DFT results

Task: estimate the PBEsol result for CrRh2Se4 (space group C2/m, monoclinic) (spins parallel).
Answer: highest spin moment of any atom 2.564 Bohr magnetons, D(E) averaged from about 0.4 eV below to about 0.4 eV above E_F 0.595 states/eV per atom and spin polarization near the Fermi level 6.89 %

Task: estimate the r2SCAN-L result for ScSi2 (space group Fm-3m).
Answer: E_f 0.1 eV per atom

Q: What does PBEsol+DMFT give for LaFeAl4 (space group Pmma)?
A: The largest screened d-shell local moment in the paramagnetic phase is 0.327 Bohr magnetons, the highest instantaneous on-site magnetic moment of the d electrons is 1.697 Bohr magnetons and the QP mass enhancement is 1.270.

Task: estimate the LDA result for Ti2Ag3 (space group Cmcm).
Answer: D(E) averaged from about 0.2 eV below to about 0.2 eV above E_F 0.867 states/eV per atom, spin polarization near the Fermi level 5.48 % and highest spin moment of any atom 0.839 Bohr magnetons

Task: estimate the r2SCAN result for Ca2Ni3CuGaSi (space group P3m1, trigonal).
Answer: B_0 78 GPa

Q: What does OFR2 give for Ti5Co6Ni (space group Immm, orthorhombic)?
A: The D(E) averaged from about 0.4 eV below to about 0.4 eV above E_F is 0.787 states/eV per atom.

Task: estimate the PBEsol result for TiSn3O8 (space group Immm, orthorhombic) (-1% biaxial strain in the (001) plane).
Answer: hole eff. mass (directional harmonic avg.) 1.512 mₑ, strain energy E_s 4.315 meV atom⁻¹ and average in-plane stress (σ_xx + σ_yy)/2 (tensile > 0) -5.581 GPa

Q: What does PBEsol give for a two-dimensional crystal of zirconium disulfide (on the lattice of SnS2)?
A: The lowest zone-center optical phonon frequency (negative if imaginary) is 159.0 cm-1.

Q: What does r2SCAN give for Au5Ag4Sb (space group P3m1, trigonal)?
A: The atomic volume is 21 Å3/atom.

Task: estimate the TPSS result for Sr2FeTaO6 (space group P4/mmm, tetragonal).
Answer: D(E) averaged from about 0.2 eV below to about 0.2 eV above E_F 0.248 states/eV per atom, spin polarization near the Fermi level -50.54 % and highest spin moment of any atom 3.392 Bohr magnetons

Q: What does LDA give for Ba2ZrPdO6 (space group Fm-3m, cubic) (remark: doubtful)?
A: The hole eff. mass (directional harmonic avg.) is 2.338 mₑ.

As measured, unstrained GeFe2O4 (Fd-3m) has a volume of 10.63 Å³/atom (diffraction).
Q: What does PET-OMat-S (machine-learned potential) give for GeFe2O4 (space group Fd-3m, cubic) (-2% biaxial strain in the (111) plane)?
A: The atomic volume is 11 Å3/atom.